Computed values

AgInSn (space group Ima2, orthorhombic)
functional: HISS
volume: 22.9 Å³ per atom

Zn2Al7 (space group P-31m, trigonal)
functional: PET-OMat-S (machine-learned potential)
elastic constant C44: 19.04 GPa
Poisson's ratio (Hill average): 0.386
longitudinal speed of sound in a polycrystal: 5.191 km/s
transverse speed of sound in a polycrystal: 2.240 km/s
elastic Debye temperature: 297.8 K

ordered In0.25Al0.75Sb (space group P-43m, cubic), at 3 GPa
functional: GW (G₀W₀@HSE06)
theoretical smallest direct gap: 1.592 eV

InSnP (space group F-43m)
functional: DFT (r2SCAN)
remark: doubtful
lowest optical phonon at the zone centre (negative if imaginary): -87.84 cm⁻¹

CuSiAsSe (space group R3m, rhombohedral)
functional: DFT (r2SCAN)
energy of formation: -0.23 eV per atom

Sr2CoZnO2Se2 (space group P3m1, trigonal), -1.5% uniaxial strain along [11-20]
functional: hybrid DFT (HSE06)
remark: not the ground state
theoretical band gap: 2.58 eV

BWO (space group Aea2, orthorhombic), -1.5% uniaxial strain along [010]
functional: PET-MAD-S 1.6 (machine-learned potential)
volume: 13.8 Å³ per atom
experimental value: unstrained Bi2WO6 (Pca21): volume 13.55 Å³/atom (diffraction)

BaAg2HfSeS3 (space group P1, triclinic)
functional: rev-vdW-DF2
energy of mixing from BaAg2HfSe4 and BaAg2HfS4 in the I222 structure: 2.001 meV/atom

ordered In0.5Al0.25Ga0.25Se (space group Cm, monoclinic)
functional: DFT (r2SCAN)
theoretical band gap: 0.95 eV

ordered RbGaSi0.5Ge0.5 (space group P-6m2, hexagonal)
functional: hybrid DFT (HSE06)
lattice constant a: 4.222 Å
lattice constant c: 11.63 Å
density: 3.801 g/cm³
mean distance to the nearest neighbour: 2.888 Å
shortest distance from Ge to its first shell of neighbours: 2.437 Å
longest distance from Ge to its first shell of neighbours: 2.437 Å

ordered PbGeP0.5As1.5 (space group C2, monoclinic)
functional: hybrid DFT (HSE06)
remark: doubtful
theoretical band gap: 0.29 eV

Ba4CaTe5 (space group I4/mmm), +2.4% biaxial strain in the (110) plane, other dimensions held
functional: PET-OMat-S (machine-learned potential)
lowest optical phonon at the zone centre (negative if imaginary): -32.48 cm⁻¹